| Compound | Space group | Case | Functional | Remark | Result | experiment |
|---|---|---|---|---|---|---|
| Na3NdCl6 | R3, #146 | - | r²SCAN+rVV10 | - | volume per atom 26.3 Å³ per atom | - |
| spinel MgRh$_{2}$O$_{4}$ | Fd-3m, #227 | (100) face | r2SCAN | may be polar | surface formation energy 1.92 J/m2 | - |
| rhombohedral NiPtRhIrO$_{6}$ | R3, #146 | - | r²SCAN+U | - | bulk modulus B 236 GPa | - |
| monoclinic CdSn$_{2}$I$_{6}$ | C2/m, #12 | - | r²SCAN+rVV10 | - | net magnetic moment μ 0.00 Bohr magnetons per atom | - |
| orthorhombic BiAsO$_{3}$ | Pna2$_{1}$, #33 | - | r²SCAN, of the electrons alone, at long wavelengths | - | linear birefringence 0.104; refraction index 2.210 | - |
| tetragonal CuGa$_{2}$O$_{4}$ (copper(II) gallate) | I4$_{1}$/amd, #141 | - | r²SCAN+U | - | net magnetic moment μ 0.00 Bohr magnetons per atom | - |
| rhombohedral CaHf$_{6}$TiCo$_{6}$PtSb$_{7}$As | R3m, #160 | - | Boltzmann equation in the hybrid HSE06 | - | coherence fraction κ$_{C}$/κ$_{L}$ at 300 K (HSE06, BTE) 3.35 %; lattice thermal conductivity anisotropy κ$_{max}$/κ$_{min}$ at 300 K (HSE06) 4; HSE06 lattice thermal conductivity along the least conductive direction at 300 K 2.19 W m⁻¹ K⁻¹; mean fractional phonon linewidth ⟨Γ/ω⟩ at T = 300 K from HSE06 0.5 %; orientationally averaged κ$_{ph}$ at T = 300 K from the BTE with HSE06 force constants 6.56 W m⁻¹ K⁻¹ | - |
| FeOCl-type titanium nitride bromide | - | - | rev-vdW-DF2 | - | volume per atom 18.3 Å³ per atom | volume 18.26 Å³/atom (diffraction) |
| monoclinic BeSnAsP | Cc, #9 | - | HSE06 | - | calculated min. direct gap 1.54 eV; ρ 4.65 g/cm3; E$_{compound}$ − E$_{competing}$ phases 10 meV atom⁻¹ | - |
| orthorhombic MgGe$_{3}$N$_{4}$ | P2$_{1}$2$_{1}$2$_{1}$, #19 | - | Meep, on r²SCAN+rVV10 with the gap of HSE06 | - | wire-grid PER at 193 nm 36.9 dB; optical transmission through the wire-grid polarizer (WGP) at 193 nm 23 % | - |
| orthorhombic Cu$_{3}$Pd$_{2}$PtO$_{6}$ | Pmna, #53 | temperature: 300 | r2SCAN | without scattering by spins | r2SCAN-BTE phonon thermal conductivity at 300 K, maximised over all directions 50.70 W m⁻¹ K⁻¹; direction-averaged phonon thermal conductivity of the isotopically pure crystal at 300 K from the Boltzmann transport equation with r2SCAN 44.82 W m⁻¹ K⁻¹; a-axis lattice thermal conductivity at 300 K (r2SCAN, phonon BTE) 50.70 W m⁻¹ K⁻¹; lattice thermal cond. κ$_{latt}$ ∥ b (T = 300 K, r2SCAN, Boltzmann eq.) 29.63 W m⁻¹ K⁻¹; c-axis lattice thermal conductivity at 300 K from the Boltzmann transport equation with r2SCAN 48.32 W m⁻¹ K⁻¹ | - |
| hexagonal V$_{2}$Be$_{3}$Si | P6$_{3}$/mmc, #194 | - | r2SCAN | - | r2SCAN resistivity of a square wire of width 8 nm at 300 K 23.3 μΩ-cm | - |
| Sc2CuZn | Fm-3m | - | r²SCAN+rVV10 | - | volume per atom 17.5 Å³ per atom | - |
| orthorhombic Pd$_{3}$S | Cmcm, #63 | - | PBEsol | - | G-modulus 47 GPa; Young modulus 127 GPa | - |
| rhombohedral Li$_{2}$BeNb$_{4}$O$_{8}$ | R-3m, #166 | - | r2SCAN | - | formation energy per atom -2.60 eV per atom | - |
| Mo2Tc | P42/mmc | (001) surface | r²SCAN+rVV10 | - | surface formation energy 3.44 J/m2 | - |